DFT results

Nb3B4 (Immm); r²SCAN, from the optical spectrum; intraband plasma frequency 5.84 eV
P4S5 (P2_1/m), gap: HSE06; the Bethe-Salpeter equation (on r²SCAN's bands); BSE binding energy of the lowest singlet exciton 0.459 eV; energy of the first bright exciton relative to the lowest singlet exciton 28 meV; offset above S1 of the lowest singlet exciton that is not optically dark 0.000 meV; total oscillator strength density of the lowest-lying bright exciton 0.28 per nm³; polarization-maximized oscillator strength of the lowest bright excitonic transition 0.8 per nm³; ΔEST 246.0 meV
AlOCl (Pmmn); vdW-DF3-opt2; theoretical density 2.93 g cm⁻³; formation energy with respect to competing phases 4 meV atom⁻¹ [observed: density 2.6 g/cm³ (powder, X-ray density, X-ray diffraction)]
2H-MoTe2 (P6_3/mmc); r²SCAN+D4; volume 26 A^3/atom [observed: volume 24.96 Å³/atom (diffraction)]
Ba2MgF6 (Cmce); r²SCAN; volume 15 A^3/atom
MgS (P6_3/mmc); r²SCAN+rVV10; hole effective mass in the heaviest direction 0.99 m_0; separation ΔE between the top valence band and the next lower band at the hole band edge 0.93 eV; closest approach in energy of the next band to the lowest conduction band in the vicinity of the CBM 0.00 eV; minimum VB1–VB2 splitting over states near the VBM 0.81 eV
CsNi2CoO6 (P-31m); r²SCAN+U; theoretical density 4.71 g cm⁻³; formation energy with respect to competing phases -39 meV atom⁻¹
B1 BaO, gap: HSE06, wavelength: 589, thickness: 500; r²SCAN+rVV10 with independent particles and HSE06's gap, at long wavelengths; independent-particle refractive index in the long-wavelength limit 1.93; long-wavelength birefringence in the independent-particle approximation 0.000 [observed: refractive index 1.93 (rock salt)]
TcAlSi (I4mm); r²SCAN; calculated minimum vertical gap between the valence and conduction bands 1.32 eV
WSeS (P-3m1); a calculation of masses (PBEsol's bands fitted to HSE06's, with spin-orbit coupling); assured DOS mass md* for electrons from HSE06 1.98 m_0
Pb4Sn(CO3)5 (P1); r²SCAN; theoretical density 6.29 g cm⁻³; formation energy with respect to competing phases 52 meV atom⁻¹; cohesive energy of the solid 5.26 eV/atom
Ti2Fe3Sb2 (R3m); r²SCAN; maximum on-site magnetic moment 1.53 μ_B; magnetic polarization J 0.00 T; abs(P(EF)) 0.0 %; energy advantage of parallel spin alignment over the best alternative arrangement -37 meV per magnetic atom
Tl2CaO2 (P-3m1); r²SCAN; calculated minimum vertical gap between the valence and conduction bands 2.23 eV
BiGaSe3 (Cm); r²SCAN+rVV10; theoretical density 6.07 g cm⁻³; formation energy with respect to competing phases 27 meV atom⁻¹; cohesive energy of the solid 3.28 eV/atom
RbLiTeS3O12 (P6_3); r²SCAN; magnetic moment 0.0 μB per atom
(HCl)(HI)2 (Cmc21); r²SCAN+rVV10; volume 25 A^3/atom